cubic Bi1 Hg2 [Fd-3m, no. 227] by GGA-PBE => density of states N(E) averaged over approximately EF ± 0.2 eV 0.522 states/eV per atom
cubic Fe1 O6 Os1 Sr2 [Fm-3m, no. 225], -1.5% (111) biaxial strain by GGA-PBE => a-axis length 7.897 angstrom, volumetric mass density 6.981 g/cm3, avg. NN distance rNN 2.113 angstrom, smallest first-neighbour distance of strontium 2.765 angstrom, largest Sr–ligand distance in the first coordination shell 2.826 angstrom
HfC [P63/mmc] by CHGNet 0.3.0 (machine-learned potential) => mean atomic volume 13.2 Å^3/atom
monoclinic Ge1 Si1 W1 [Pm, no. 6] by GGA-PBE => smallest first-neighbour distance of germanium 2.633 angstrom, largest Ge–ligand distance in the first coordination shell 2.742 angstrom
orthorhombic Se [Pmma, no. 51], +1.2% (100) biaxial strain by GGA-PBEsol (remark: doubtful) => average electron speed at the Fermi level 11.73 10⁵ m/s
rhombohedral Pb1 Sn1 [R-3m, no. 166], +3% (10-10) biaxial strain by GGA-PBE => mean atomic volume 30.7 Å^3/atom
trigonal Pb2 Se1 Sn1 Te2 [P-3m1, no. 164], +2.4% [11-20] uniaxial strain, lateral dimensions fixed by LDA (VWN) => calculated E_gap 0.27 eV
γ′-AlNi3 [Pm-3m, no. 221] by GGA-PBE => ΔEf -0.43 eV atom⁻¹ [experiment: formation enthalpy = -153.1 kJ/mol]
Ga1 P1, +2.4% (001) biaxial strain by MACE-MPA-0 (machine-learned potential) (remark: without LO-TO splitting) => top zone-centre optical mode 323 1/cm [experiment: unstrained Ga1 P1 (zincblende, F-43m): highest zone-centre phonon = 365 cm⁻¹ (quoted experimental phonon frequency)]
orthorhombic Br1 Se1 [Aea2, no. 41], 8 GPa by rev-vdW-DF2 => mean atomic volume 22.4 Å^3/atom [experiment: Br1 Se1 (Aea2) at ambient pressure: volume = 31.48 Å³/atom (diffraction)]
ScGaO3 [R32], +1.2% biaxial strain in the (0001) plane by SevenNet-l3i5 (machine-learned potential) (remark: without LO-TO splitting) => top zone-centre optical mode 616 1/cm
Na2CoPb2 [I41/amd] by GGA-PBE => mean atomic volume 25.3 Å^3/atom
delafossite CuAlO2 [R-3m] by revPBE => calculated E_gap 1.97 eV
Ni3IrGe2Si2 [I4mm], -2% uniaxial strain along [110] by r²SCAN => density of states N(E) averaged over approximately EF ± 0.2 eV 0.210 states/eV per atom
rhombohedral Bi1 La1 O6 Sc1 Ti1 [R3, no. 146] by GGA-PBEsol => ΔEf -2.88 eV atom⁻¹
trigonal Ga2 In2 Se3 Te1 [P3m1, no. 156], -1.6% (0001) biaxial strain by PET-MAD-S 1.6+D3(BJ) (machine-learned potential) => E(ε) − E(0) 4.349 meV/atom, mean in-plane stress (negative in compression) -1.568 GPa
Ge2SiC [P3m1], +3% biaxial strain in the (0001) plane, other dimensions held by RPBE (remark: doubtful) => density of states N(E) averaged over approximately EF ± 0.2 eV 0.092 states/eV per atom
K4P3Br3 [Cm] by HSE06@PBE => calculated E_gap 2.64 eV
rhombohedral As1 Au1 Bi1 Cl1 [R3m, no. 160] by MACE-MPA-0 (machine-learned potential) (remark: doubtful: it relaxed to a cell whose proportions differ from the given one's by over 8%) => C44 4.00 GPa, νH 0.350, isotropic aggregate VP 2.085 km s⁻¹, transverse sound velocity vt of the polycrystalline aggregate 1.003 km s⁻¹, Debye characteristic temperature from elastic data 107.1 K
monoclinic As1 Ga1 N4 Sc2 [Pm, no. 6] by GGA-PBEsol => average distance from the Sc site to its 4 nearest neighbors 2.139 angstrom
trigonal Co2 Fe3 Pt1 [P-3m1, no. 164] by GGA-PBEsol => ΔEf 0.00 eV atom⁻¹
CsCl-type CoSi [Pm-3m, no. 221] by PW91 => mean atomic volume 10.9 Å^3/atom
orthorhombic Au2 Cu1 Pd3 Sn2 [Pmm2, no. 25] by rVV10 (remark: doubtful: it includes the strain energy of another functional's geometry) => ΔEf -0.18 eV atom⁻¹
monoclinic Ge1 Sn3 V4 [Cm, no. 8] by MACE-MPA-0 (machine-learned potential) => ΔEf 0.23 eV atom⁻¹